First-principles data

Within rVV10, WZrSe4 (P3m1) is found to have a N(E) within ~0.2 eV of EF of 0.363 states/eV per atom.
Ga2Al2NP3 (Cm) was studied in PET-MAD-S 1.6 (machine-learned potential), where its G_Hill equals 62.00 GPa, its Young's modulus (Voigt–Reuss–Hill average) equals 153.9 GPa, its maximum phonon frequency at Γ (simulation cell) equals 603.7 cm-1, its energy relative to the ordered C2 structure equals 0.476 meV/atom, its Poisson's ratio (Voigt–Reuss–Hill average) equals 0.241 and its estimated Vickers hardness (empirical correlation) equals 9.362 GPa.
Ti2IrCu (P4/mmm) (on the lattice of Ti2CoCu) was studied in optB86b-vdW, where its N(E) within ~0.2 eV of EF equals 0.850 states/eV per atom and its avg. Fermi velocity vF equals 2.256 10⁵ m/s.
cuprous sulfide (F-43m) was studied in DFT-r2SCAN (remark: doubtful), where its N(E) within ~0.2 eV of EF equals 0.050 states/eV per atom.
Ca6Sb3Br2Cl (P31m) was studied in vdW-DF2, where its theoretical direct band gap equals 1.437 eV.
beta-tin(II) selenide (Cmcm) was studied in rev-vdW-DF2, where its mean atomic volume equals 26.8 A^3/atom. Experimentally, SnSe (Fm-3m) has a volume of 27.27 Å³/atom (diffraction).
Within DFT-PBE, monoclinic hafnium dioxide (remark: doubtful: it includes the strain energy of another functional's geometry) is found to have a total energy with respect to the P42/nmc structure of -47.24 meV/atom.
Within PET-OMat-S (machine-learned potential), MnFeCo3Pt3 (R-3m) is found to have a lowest q = 0 optical phonon frequency ν_opt (minus sign if imaginary) of 65.44 cm-1.
Within DFT-PBEsol, Ba2AlTaO6 (P4/mmm) (-2% biaxial strain in the (001) plane) is found to have an energy relative to the unstrained structure of 12.18 meV/atom and an average in-plane stress (tensile positive) of -7.664 GPa.
AlB7P8 (P-6m2) (at 2 GPa) was studied in PBE+D3(BJ), where its theoretical VBM–CBM gap equals 0.00 eV.
A sheet of germanium monoselenide was studied in DFT-r2SCAN, where its reciprocal of the direction-averaged inverse hole effective mass equals 0.185 m_e.
Within DFT-PBE, NaLaZr2O6 (I-42m) (+1% (001) biaxial strain) is found to have a mean atomic volume of 13.9 A^3/atom.
Within PET-OMat-S (machine-learned potential), WMoSi4 (P2) is found to have a compression modulus of 205 GPa.
VSn2S6 (P-3m1) was studied in DFT (LDA), where its N(E) within ~0.2 eV of EF equals 0.305 states/eV per atom, its DOS spin polarization near EF equals 83.81 % and its largest on-site spin moment equals 1.383 Bohr magnetons.
WTi3O8 (C2/m) (-1% (001) biaxial strain) was studied in DFT-r2SCAN (remark: doubtful: the average over energy may be far from the value at the Fermi level itself, and can even change the other way), where its N(E) within ~0.4 eV of EF equals 0.389 states/eV per atom and its DOS spin polarization near EF equals 52.48 %.
Within DFT-PBE, Hf10CoSb5 (I422) is found to have a ΔHf of -0.46 eV per atom.